Benchmark for fluorite-type AuGa2

Superconducting temperature. Calculations give 1.2 K with anisotropic Eliashberg theory in r²SCAN, 0.88 K with PBEsol with spin–orbit coupling, by Allen and Dynes formula, 1.4 K with r²SCAN, by McMillan's formula, 0.69 K with PBEsol with spin–orbit coupling, 0.86 K with PBEsol with spin–orbit coupling, by McMillan's formula, 1.1 K with r2SCAN meta-GGA, 1.1 K with isotropic Eliashberg theory in r²SCAN, 0.8 K with anisotropic Eliashberg theory in PBEsol, 0.8 K with isotropic Eliashberg theory in PBEsol and 1.4 K with r²SCAN, by Allen and Dynes formula. Experiment gives 1.09 K (fluorite, single crystal, transition midpoint, nominal composition, minor second phase, ac magnetic susceptibility), 1.12 K (C1), 1.81 K (fluorite, polycrystal, transition midpoint, nominal composition, probably slightly Ga-rich, minor second phase, ac magnetic susceptibility) and 1.14 K (fluorite, single crystal, ac susceptibility).

Resistivity at 300 K. Calculations give 11 μΩ cm with PBEsol with spin–orbit coupling, 10.23 μΩ cm with r2SCAN meta-GGA and 9.604 μΩ cm with GGA-PBEsol. Measurements give 13 μΩ cm (295 K, quoted from Jan et al.) and 12.9 μΩ cm (293 K, quoted from Jan and Pearson).